First-principles data

With HSE06+D3(BJ), we obtain for CH<sub>5</sub>NO<sub>2</sub> (Pc, #7) (at 3 GPa) a volume per atom of 7.6 Å3/atom.
Calculations on In<sub>2</sub>GaP<sub>3</sub> (I-4m2, #119) with r²SCAN yield a volume per atom of 23.8 Å3/atom.
Calculations on MgPtPd<sub>2</sub> (P4/mmm, #123) (-2% biaxial strain in the (001) plane) with vdW-DF-cx yield a volume per atom of 14.9 Å3/atom.
With optPBE-vdW, we obtain for ordered AlP<sub>0.25</sub>As<sub>0.75</sub> (Pm, #6) a volume per atom of 23.0 Å3/atom.
With MACE-MPA-0 (machine-learned potential), we obtain for IrGe (P2<sub>1</sub>3, #198) a volume per atom of 14.7 Å3/atom. Experiment gives IrGe (Pnma) a volume of 15.37 Å³/atom (diffraction).
With r²SCAN+D3(BJ), we obtain for SnTiTe4 (P2/m) (at 1.5 GPa) a volume per atom of 28.8 Å3/atom.
Calculations on Ga2TeS (P63mc) (at 2 GPa) with LDA yield a volume per atom of 23.5 Å3/atom.
Calculations on Be<sub>2</sub>Si<sub>2</sub>PBi<sub>3</sub> (C2, #5) with HSE yield a volume per atom of 23.9 Å3/atom.
With vdW-DF-cx, we obtain for Zr<sub>3</sub>InN (Pm-3m, #221) a volume per atom of 18.1 Å3/atom.
Calculations on LaYSnSe (R3m) with LDA yield a volume per atom of 27.6 Å3/atom.
Calculations on ZrPt4Sn (F-43m) with LDA yield a volume per atom of 17.0 Å3/atom.
Calculations on MgZrAg (P6<sub>3</sub>/mmc, #194) with PET-MAD-S 1.6 (machine-learned potential) yield a volume per atom of 19.5 Å3/atom.
With GGA-PBEsol, we obtain for MgZr<sub>2</sub> (C2/m, #12) a volume per atom of 22.7 Å3/atom.
Calculations on LaCeIr2Ga6 (Amm2) (+1% biaxial strain in the (001) plane) with HSE yield a volume per atom of 19.7 Å3/atom.
Calculations on CaLa<sub>2</sub>SiN (P4/mmm, #123) with HSE yield a volume per atom of 24.0 Å3/atom.
Calculations on Sn<sub>2</sub>PtS<sub>3</sub>Se<sub>3</sub> (P3m1, #156) (+1.2% uniaxial strain along [0001]) with r²SCAN+D3(BJ) yield a volume per atom of 23.2 Å3/atom.
With LDA, we obtain for Sr<sub>2</sub>GeSe<sub>4</sub> (P2<sub>1</sub>/m, #11) a volume per atom of 26.6 Å3/atom. As measured, Sr2GeSe4 (Ama2) has a volume of 28.70 Å³/atom (diffraction).
Calculations on Hf<sub>2</sub>SiB<sub>6</sub> (P6/mmm, #191) with r²SCAN yield a volume per atom of 9.7 Å3/atom.
With r²SCAN, we obtain for Mo<sub>3</sub>Rh (Pm-3n, #223) a volume per atom of 15.3 Å3/atom.
With GGA-PBEsol, we obtain for InGa3PAs3 (R3m) a volume per atom of 23.3 Å3/atom.
Calculations on HgCd<sub>3</sub>S<sub>3</sub>Te (R3m, #160) with GGA-PBEsol yield a volume per atom of 27.0 Å3/atom.
Calculations on NaAgAl2S4 (I-4) with N12 yield a volume per atom of 21.3 Å3/atom.
Calculations on dreyerite (BiVO<sub>4</sub>) with PET-MAD-S 1.6+D3(BJ) (machine-learned potential) yield a volume per atom of 14.1 Å3/atom. As measured, it has a volume of 14.63 Å³/atom (diffraction).
Calculations on Ba<sub>2</sub>Ca<sub>2</sub>Au<sub>4</sub>As<sub>3</sub>P (Cm, #8) (at 3 GPa) with PET-MAD-S 1.6 (machine-learned potential) yield a volume per atom of 23.3 Å3/atom.
Calculations on Ta2CrFe (Fm-3m) (+1% biaxial strain in the (001) plane) with r²SCAN+rVV10 yield a volume per atom of 14.4 Å3/atom.
With r²SCAN, we obtain for ordered Mg<sub>0.5</sub>Cd<sub>0.5</sub>Cu (Fm-3m, #225) a volume per atom of 15.3 Å3/atom.
With LDA, we obtain for MgGa<sub>3</sub> (I4/mmm, #139) a volume per atom of 17.2 Å3/atom.
With PET-OMat-S (machine-learned potential), we obtain for Ba<sub>2</sub>ZnSeO<sub>6</sub> (Fm-3m, #225) a volume per atom of 13.3 Å3/atom.
With B1WC, we obtain for LiVCoAl (F-43m, #216) (+1.2% biaxial strain in the (001) plane) a volume per atom of 11.5 Å3/atom.
With optPBE-vdW, we obtain for Ag2HgSnS2Se2 (Fmm2) a volume per atom of 27.6 Å3/atom.
With GGA-PBEsol, we obtain for MnPt<sub>4</sub> (I4/m, #87) a volume per atom of 14.7 Å3/atom.
With HSEsol, we obtain for ordered Hf<sub>0.5</sub>Ti<sub>1.5</sub>C (Pm, #6) a volume per atom of 13.6 Å3/atom.